[PBEsol] B20 nickel monosilicide, +2.4% biaxial strain in the (001) plane, other dimensions held: average nearest-neighbor distance = 2.375 angstrom, shortest Ni–neighbor distance in the first coordination shell = 2.375 angstrom, longest Ni bond length in the first coordination shell = 2.478 angstrom
[PW91] NiRuAl₂ (space group P4/mmm): E_f = -0.70 eV/atom
[PBEsol] Ag₅CuSn₂ (space group Pmm2) (remark: without LO-TO splitting): highest Γ-point phonon frequency = 167 cm-1
[PBE+D3(BJ)] WMoS3Se (space group Cm), +0.75% biaxial strain in the (100) plane: hole effective mass mh* harmonically averaged over directions = 0.708 m₀, E(ε) − E(0) = 1.566 meV per atom, average in-plane stress (σxx + σyy)/2 (tensile > 0) = 1.982 GPa
[LDA] SbInSeTe₂, two-dimensional crystal (remark: doubtful): ionization potential = 4.95 eV
[PBE] MgAl₂HfO₆ (space group P4/mmm): me* = 0.35 m₀
[r²SCAN+rVV10] Sr₂ZrSnO₆ (space group C2/m) (remark: doubtful: it includes the strain energy of another functional's geometry): E_f = -3.17 eV/atom
[rev-vdW-DF2] ordered W₀.₅Mo₀.₅Te₂ (space group P6̄m2), at 1.5 GPa: ΔV/V = -3.482 %
[LDA] Sc₂GeSiO₇ (space group Cm), on the lattice of In2GeSiO7: calculated Eg = 4.10 eV
[r2SCAN] tantalum disilicide (TaSi₂) (space group Fddd): volume = 14.6 Å³/atom [observed: TaSi2 (P6422): volume = 14.47 Å³/atom (diffraction)]
[PBE] seifertite (silica) (space group Pbcn): hole effective mass mh* harmonically averaged over directions = 1.020 m₀
[PBE] Ti₂SiN (space group R3̄m): DOS within ~0.2 eV of EF = 0.671 states/eV per atom, mean magnitude of the group velocity on the Fermi surface = 4.005 10⁵ m/s
[PBEsol] ordered AlP₀.₂₅As₀.₅Sb₀.₂₅ (space group Pm), -1.5% biaxial strain in the (010) plane: volume = 23.2 Å³/atom
[SevenNet-0 (machine-learned potential)] γ-TiAl (space group P4/mmm): softest optical mode frequency at q = 0 (negative if unstable) = 210.7 cm-1
[PBEsol] ordered Hf₀.₅Ti₀.₅O₂ (space group Cmmm): E_f = -3.36 eV/atom [observed: HfTiO4 (orthorhombic alpha-PbO2 type, disordered, Pbcn): formation enthalpy = -2034 kJ/mol, or -3.513 eV/atom (powder, 298 K, oxide-melt solution calorimetry with tabulated oxide enthalpies)]
[r²SCAN+rVV10] ordered W₀.₅Mo₀.₅S₂ (space group P3̄m1): calculated min. direct gap = 1.462 eV [observed: W0.5Mo0.5S2 (alloy, P63/mmc): smallest direct gap = 1.85 eV (photoluminescence)]